DFT results

With HSE, we obtain for In$_5$Al$_3$P$_4$Sb$_4$ in R3m a volume of 28 Å³ per atom.
With HSE, we obtain for the Ba-Rh-Sn compound BaRh$_2$Sn in R$\bar{3}$m a computed band gap of 0.0 eV.
Calculations on Mg$_3$BN$_3$ in P4/mmm ([001] axis strained by +1.5%, remaining dimensions unchanged) with PET-OMat-S (machine-learned potential) yield an energy relative to the unstrained cell of 1.705 meV/atom and a uniaxial stress, positive in tension of 3.326 GPa.
Calculations on the Ta-Mo-Ni compound TaMo$_2$Ni in R$\bar{3}$m with GGA-PBEsol (remark: without LO-TO splitting) yield a top optical phonon of 245 cm⁻¹.
With TASK, we obtain for the V-Pd compound V$_3$Pd$_7$ in C2/m (FM) a density of states within about 0.4 eV of the Fermi level of 0.951 states/eV per atom, a spin polarisation near the Fermi level of 66.40 % and a largest spin moment on one atom of 2.409 μB.
Calculations on barium lead telluride (BaPb$_2$Te$_3$) in P$\bar{3}$m1 with GGA-PBEsol (remark: without LO-TO splitting) yield a top optical phonon of 120 cm⁻¹.
Calculations on the La-Co-Zn-Cd compound La$_4$Co$_2$ZnCd$_2$ in Pm with r²SCAN yield a lattice constant a of 7.548 Å, a lattice constant b of 3.856 Å, a lattice constant c of 8.140 Å, a density of 7.156 g/cm³, a mean distance to the nearest neighbour of 2.774 Å and a β of the conventional cell of 109.3 °.
With rVV10, we obtain for C$_{10}$H$_8$I$_2$N$_2$Pt in C2/c (at a pressure of 2 GPa) (remark: doubtful: the cell may not be fully relaxed) a hole mass (harmonic mean over directions) of 2.531 m_e.
Calculations on the Pt-Al compound Pt$_5$Al$_6$ in Immm with GGA-PBEsol (remark: doubtful: the average over energy may be far from the value at the Fermi level itself, and can even change the other way) yield a density of states within about 0.4 eV of the Fermi level of 0.312 states/eV per atom.
With r²SCAN, we obtain for double perovskite Sc$_2$MnNiO$_6$ a lattice constant a of 4.996 Å, a lattice constant b of 5.357 Å, a lattice constant c of 8.814 Å, a density of 5.063 g/cm³, a mean distance to the nearest neighbour of 1.944 Å and a β of the conventional cell of 123.6 °. Measurements on Sc2MnNiO6 (P21/c) find a = 4.999 Å (295 K, synchrotron powder XRD, on the paper's own axes).
With r²SCAN, we obtain for the Ta-Co compound TaCo$_3$ in I4/mmm a volume of 12 Å³ per atom. As measured, TaCo3 (Pm-3m) has a volume of 12.36 Å³/atom (diffraction).
Calculations on the Lu-Ru-Ir compound Lu$_2$RuIr in Fm$\bar{3}$m (in the unit cell of Sc$_2$RuIr) with GGA-PBEsol yield a bulk modulus of 248 GPa.
With GGA-PBEsol, we obtain for gold silver chloride (AuAgCl$_6$) in P312 (+2.25% (0001) biaxial strain) a volume of 23 Å³ per atom.
Calculations on CaMg5Se6 in C2/m with r²SCAN yield an energy of formation of -1.6 eV per atom.
With GGA-PBEsol, we obtain for strontium magnesium fluoride (SrMgF$_4$) in Cmcm an energy of formation of -3.7 eV per atom.
Calculations on Rh4Zn3Bi in I4/mmm with r²SCAN yield a density of states within about 0.2 eV of the Fermi level of 0.233 states/eV per atom.
With GGA-PBEsol, we obtain for CsKO$_8$BrCl in R3m a median energy of the optical transitions of 10.58 eV.
Calculations on manganese aluminum germanide (Mn$_3$Al$_2$Ge) in Cmmm with LDA (VWN) yield a net moment of 1.1 μB per atom.
Calculations on beryllium zinc sulfide (Be$_2$Zn$_5$S$_7$) in R3m (+3% (0001) biaxial strain) with GGA-PBEsol yield a hole mass (harmonic mean over directions) of 0.517 m_e, an energy relative to the unstrained cell of 15.15 meV/atom and a mean in-plane stress, positive in tension of 4.516 GPa.
With MVS, we obtain for the Pd-Cu-Au compound Pd$_3$Cu$_3$Au$_2$ in Cmmm (ε$_{biax}$ = +2% in the (001) plane, all other strains zero) a density of states within about 0.2 eV of the Fermi level of 0.375 states/eV per atom.
With r²SCAN, we obtain for the Ru-Rh-Ni-Al compound Ru$_4$Rh$_2$NiAl$_7$ in C2/m (at a pressure of 3 GPa) a longest distance from Ru to its first shell of neighbours of 2.978 Å and a change in volume of -1.355 %.
Calculations on Cd3ZnS2Te2 in P3m1 with HSE yield a computed band gap of 1.0 eV.
With MACE-MPA-0 (machine-learned potential), we obtain for Mn$_6$CAs$_2$ in P$\bar{3}$1m (at a pressure of 10 GPa) a volume of 11 Å³ per atom.
Calculations on ruthenium titanium oxide (RuTi$_2$O$_6$) in P312 (in the unit cell of TaTi$_2$O$_6$) with LDA yield a computed band gap of 0.0 eV.